Computed values

We ran PBEsol on YbNi$_4$Au (space group F$\bar{4}$3m) and found that its DOS spin polarization near E$_F$ is -51.45 % and its largest atomic spin magnetic moment is 0.297 μ_B. When ordered Mg$_{0.75}$Cd$_{0.25}$O (space group Pmmm) is calculated with HSE06+BSE, the refractive index n at 589 nm with electron-hole interaction is 1.967. When tetragonal barium tungstate is calculated with r2SCAN, the cell length a is 5.644 angstrom, the lattice parameter c is 12.68 angstrom, the density is 6.332 g cm⁻³, the mean nearest-neighbour distance is 1.944 angstrom, the minimum distance from Ba to its nearest neighbors is 2.746 angstrom and the largest Ba–ligand distance in the first coordination shell is 2.791 angstrom. When it is measured, a = 5.629, c = 12.728 Å (polycrystal, 97% dense, X-ray diffraction at room temperature) and the density is 6.4 g/cm³ (tetragonal). We ran PBEsol on rock salt zinc selenide (+3% biaxial strain in the (001) plane, other dimensions held) (remark: without LO-TO splitting) and found that its highest phonon wavenumber at q = 0 (without LO–TO splitting) is 91 cm⁻¹. Experiment gives unstrained ZnSe (zinc blende, F-43m) a highest zone-centre phonon of 205 cm⁻¹ (powder, 300 K, Raman scattering). When BaSr2TiSn2O9 (space group P3m1) is calculated with HSE06, the v$_t$ (polycrystal) is 4.074 km/s and the elastic-constant Debye temperature T$_D$ is 572.0 K. When ordered In$_{0.5}$Al$_{0.5}$N (space group P3m1) (+0.5% biaxial strain in the (11-20) plane) is calculated with HSE06, the computed lowest direct bandgap is 2.025 eV. When In0.5Al0.5N (alloy, wurtzite, P63mc) is measured, the optical gap is 2.56 eV (film, sputtered on sapphire, degenerate n-type 10^20-10^21 cm-3, Burstein-Moss shifted). When Hf$_2$SnSe$_6$ (space group R$\bar{3}$) is calculated with HSE06+D3(BJ), the formation energy from the elements is -1.1 eV per atom. We ran r2SCAN+rVV10 on tin monophosphide (SnP) (space group R3m) and found that its atomic volume is 27 Å3/atom. We ran r2SCAN on sodium arsenide (Na$_3$As) (space group Pm$\bar{3}$m) and found that its electron effective mass m* is 0.21 m₀. When Cs$_2$AuCdI (space group P4/nmm) (at 4 GPa) is calculated with PBEsol, the volumetric change is -25.93 %. When Ir$_2$PdSi$_2$ (space group P4/mbm) is calculated with r2SCAN+rVV10, the formation energy from the elements is -0.6 eV per atom. When Ta$_2$CO (space group P3m1) (on the lattice of Ta2CN) is calculated with HSE06, the computed band gap E$_g$ is 0.0 eV.